First-principles data

When PbSnO3 (Fd-3m) is measured, the volume is 15.39 Å³/atom (diffraction).
Task: estimate the PET-OMAD-S (machine-learned potential) result for PbSnO3 (C2/m).
Answer: V/N 16 Å³/atom

Q: What does MACE-MPA-0 (machine-learned potential) give for Ni7LiCu4 (Pmm2)?
A: The V/N is 11 Å³/atom.

Q: What does MACE-MPA-0 (machine-learned potential) give for Co4Pt6Ni2Cu3Au (P1)?
A: The V/N is 14 Å³/atom.

Q: What does GGA-PBEsol give for In6Ga2PNAs6 (P1)?
A: The V/N is 25 Å³/atom.

Q: What does r²SCAN give for CdGa4Sb4Te (Cm)?
A: The V/N is 30 Å³/atom.

Q: What does MACE-MPA-0+D3(BJ) (machine-learned potential) give for Zr4N4BrClI2 (Fmm2)?
A: The V/N is 23 Å³/atom.

Q: What does GGA-PBEsol give for Cd2ZnTe3 (C2)?
A: The V/N is 32 Å³/atom.

Task: estimate the PET-MAD-S 1.6 (machine-learned potential) result for Ag2Ga (P2/m).
Answer: V/N 17 Å³/atom